With HSE03, we obtain for a (100)-oriented slab of AlLi₂O₄V (with a thickness of about 10 Å, orientation given in the ordered crystal's own axes) a largest spin moment on one atom of 1.471 μB. With LAK, we obtain for MnO (manganese(II) oxide) (#166) a largest spin moment on one atom of 4.468 μB. When MnO (R-3m) is measured, the ordered moment is 4.7 μB (NaCl type, rhombohedrally distorted, for Mn). With DFT (PBEsol), we obtain for TiRuGe2O8 (Imm2) a largest spin moment on one atom of 1.056 μB and an energy of mixing from TiRu3O8 and TiGe3O8 in the Immm structure of 25.82 meV/atom. With r2SCAN meta-GGA, we obtain for Ca2Mn3O8 (C2/m) a largest spin moment on one atom of 2.865 μB. When it is measured, the ordered moment is 2.5 μB (for Mn, 4 K, neutron powder diffraction). Calculations on oxygen-site fluorine (next to 5 Li and 1 Mo) in GeLi₆MoO₈ (#3) (6.25% F-doped) with DFT (PBE) (remark: doubtful) yield a largest spin moment on one atom of 0.406 μB. With r2SCAN meta-GGA, we obtain for CoAl2O4 (Fd-3m) a largest spin moment on one atom of 2.634 μB. As measured, it has an ordered moment of 1.9 μB (spinel, for Co, collinear, along [001]). Calculations on the (100) surface of VSnO4 (Cmmm) (9.7 Å film) with PW91 yield a largest spin moment on one atom of 1.102 μB. Calculations on Hf₂NbO₁₆TiZr₄ (#44) with DFT (PBEsol) yield a largest spin moment on one atom of 0.333 μB and an energy of mixing from HfZr2TiO8 and HfZr2NbO8 in the Cmm2 structure of -4.949 meV/atom. With r2SCAN meta-GGA, we obtain for As₂Cd₂Eu (#164) a largest spin moment on one atom of 6.834 μB. With DFT (PBEsol), we obtain for neutral interstitial cesium in AgBr₆Cs₂Y (#225) (30 atoms per supercell) a largest spin moment on one atom of 0.114 μB. Calculations on a neutral Na vacancy (3-fold site) in Na6PBi (P-6m2) (24-atom cell) with mBJ yield a largest spin moment on one atom of 0.159 μB. Calculations on FeIn₄MnO₈ (#216) with DFT (PBE) (remark: not the ground state) yield a largest spin moment on one atom of 4.544 μB. Calculations on a sheet of GeCrTe3 (R-3) (1 layer) with DFT-LDA yield a largest spin moment on one atom of 3.047 μB. Calculations on a sheet of 1T-CrTe2 (P-3m1) (3 layers) with HSE06 hybrid DFT yield a largest spin moment on one atom of 3.230 μB. Calculations on the (10-11) surface of ilmenite NiTiO3 (R-3) (8.4 Å film) with r2SCAN meta-GGA yield a largest spin moment on one atom of 1.627 μB. Calculations on a (0001) slab of ilmenite-type MnNiO₃ (13.7 Å thick film) with DFT (PBEsol) (remark: not the ground state; doubtful) yield a largest spin moment on one atom of 2.842 μB. Calculations on Pb₂NiWO₆ (lead nickel tungstate) (#225) with r2SCAN meta-GGA yield a largest spin moment on one atom of 1.700 μB. With PBEsol+U, we obtain for Al₂O₆TiV (#148) a largest spin moment on one atom of 2.367 μB. With DFT-LDA, we obtain for a two-dimensional crystal of MnPS₃ (manganese phosphorus trisulfide) (#12) (1-layer) (remark: not the ground state) a largest spin moment on one atom of 4.196 μB. With r2SCAN meta-GGA, we obtain for the (001) surface of SrRuO3 (Pnma) (11.2 Å film) (remark: doubtful: differences from other cells or methods may come from unequal k-meshes, smearings or other settings) a largest spin moment on one atom of 1.053 μB. With DFT (PBE), we obtain for bismuth-site lead (site 2 of 2) in AlBi₂FeO₆ (#146) (1/6 substitution) a largest spin moment on one atom of 3.947 μB. With mBJ, we obtain for a neutral vacant antimony site in Al₄As₂PSb (#25) (32 atoms per supercell) (remark: doubtful: the result may have an error that comes from the set-up or the analysis) a largest spin moment on one atom of 0.049 μB. Calculations on selenium-site antimony in B3 beryllium selenide (1/27 substitution) with SCAN yield a largest spin moment on one atom of 0.211 μB. With r2SCAN meta-GGA, we obtain for HfO₈Ti₂V (#2) a largest spin moment on one atom of 0.801 μB.